MnSe2 (Pnma) by GGA-PBEsol => density 6.312 g/cm³, mean distance to the nearest neighbour 2.392 Å, lattice constant a 12.14 Å, lattice constant b 3.451 Å, lattice constant c 5.346 Å, mean distance from the Se site to its 3 nearest neighbours 2.413 Å
MoWS2Se2 (R3m), external pressure of 3 GPa by PBE+D3(BJ) => calculated band gap 0.42 eV; vs experimental value: MoWS2Se2 (alloy, P63/mmc): optical gap = 1.74 eV (nanostructure, UV-Vis absorbance)
AlSc5N6 (C2/m), (001) in-plane biaxial strain of -0.8% by GGA-PBE => longest distance from Sc to its first shell of neighbours 2.269 Å, strain normal to the (001) plane 0.540 %
CdS (R3m) by r²SCAN => volume 25.5 Å³ per atom; vs experimental value: CdS (F-43m): volume = 24.81 Å³/atom (diffraction)
Zr2HfSiO8 (P-4m2) by GGA-PBE (remark: doubtful) => hole mass (harmonic mean over directions) 1.335 m_e
MoTaN (P4/nmm) by GGA-PBEsol => density 13.24 g/cm³, mean distance to the nearest neighbour 2.170 Å, lattice constant a 3.068 Å, lattice constant c 7.754 Å, mean distance from the Mo site to its first shell of neighbours 2.159 Å; vs experimental value: a = 3.081, c = 7.8 Å (Z phase, filled θ-CuTi type)
Sn2Si5Ge7 (Imm2), Imm2 site ordering, fraction of unlike pairs = 48% by r²SCAN => formation energy 0.05 eV per atom
TaNbO5 (P2/m), -1% biaxial strain in the (100) plane by r²SCAN => longest distance from O to its first shell of neighbours 2.110 Å, strain normal to the (100) plane 0.725 %
Mn2ZnSe4 (Fd-3m) by GGA-PBE => volume 21.8 Å³ per atom
ordered AlSb0.25As0.75 (P-43m) by GGA-PBEsol (remark: without LO-TO splitting) => highest zone-center phonon 380 cm⁻¹
ordered Mg0.5Hg0.5Cl2 (P-4m2), external pressure of 4 GPa by GW (G0W0@PBE) => calculated band gap 3.65 eV
GeTi2O6 (C222) by GGA-PBE => volume 19.2 Å³ per atom